{"formula": "Gd2O3 (gadolinium oxide)", "sg": "No. 164", "case": "keeping the La2O3 lattice", "xc": "PBEsol0", "magnetic moment [μB/atom]": 2.80}
{"formula": "Bi2O2Se", "sg": "No. 139", "xc": "PBEsol+D3(BJ)", "remark": "without LO-TO splitting", "top zone-centre optical mode [cm^-1]": 464}
{"formula": "Cl3Ga2P3Sb2", "sg": "No. 25", "xc": "DFT-PBEsol", "DOS within ~0.2 eV of EF [states/eV per atom]": 0.302}
{"formula": "Nb2O5 (niobium oxide)", "sg": "No. 65", "xc": "DFT-PBEsol", "average volume per atom [Å^3/atom]": 13.7, "measured": "Nb2O5 (C2/c): volume 11.91 Å³/atom (diffraction)"}
{"formula": "GaTaO4 (gallium tantalum oxide)", "sg": "No. 36", "case": "+2% (010) biaxial strain, out-of-plane dimension fixed", "xc": "DFT-PBE", "electron effective mass [m₀]": 0.66}
{"formula": "As3Ga6NP2", "sg": "No. 157", "xc": "DFT-PBE", "lattice parameter a [Å]": 6.670, "lattice parameter c [Å]": 6.342, "calculated density [g/cc]": 4.886, "average nearest-neighbor distance [Å]": 2.243}
{"formula": "Ta2Nb5N7", "sg": "C2/m", "xc": "DFT-PBEsol", "formation energy per atom [eV per atom]": -1.20}
{"formula": "NaBiZr2O6 (sodium bismuth zirconium oxide)", "sg": "No. 99", "case": "keeping the NaBiTi2O6 lattice", "xc": "DFT-PBE", "average nearest-neighbor distance [Å]": 2.045, "Zr-site bond distance averaged over the first neighbor shell [Å]": 1.930}